GGA-PBEsol run on ZrGe2Si3O12 in P1 finished: cell volume per atom = 14.1 Å3/atom
PBE+D3(BJ) run on BiSb3Te6 in Cm finished: cell volume per atom = 32.0 Å3/atom
PET-OMAD-S (machine-learned potential) run on HgZnSSe in P3m1 finished: cell volume per atom = 23.7 Å3/atom
PBE+D3(BJ) run on BiSbS2I2 in Pmc21 finished: cell volume per atom = 29.2 Å3/atom
GGA-PBE run on NaTaO3 (sodium tantalate) in R-3 finished: cell volume per atom = 13.4 Å3/atom; vs lab value: NaTaO3 (Pnma): volume 12.54 Å³/atom (diffraction)
LDA run on BaSr3F8 in Pm-3m finished: cell volume per atom = 16.0 Å3/atom
GGA-PBE run on Ca3Zn3B2N6 in I4mm finished: cell volume per atom = 13.0 Å3/atom
LDA run on ZrSc2Ru3P3 in Amm2 finished: cell volume per atom = 14.5 Å3/atom
PBE+D3(BJ) run on Sb2Te3 (antimony telluride) in R-3m finished: cell volume per atom = 31.2 Å3/atom; vs lab value: volume 31.97 Å³/atom (302 K, diffraction)
LDA run on CuI (copper(I) iodide) in P3m1 finished: cell volume per atom = 24.5 Å3/atom; vs lab value: CuI (F-43m): volume 29.08 Å³/atom (diffraction)
LDA run on AlTaO4 (aluminum tantalate) in I-4m2 finished: cell volume per atom = 11.3 Å3/atom; vs lab value: AlTaO4 (C2/m): volume 11.73 Å³/atom (diffraction)
GGA-PBEsol run on SnW3O8 in Immm finished: cell volume per atom = 11.5 Å3/atom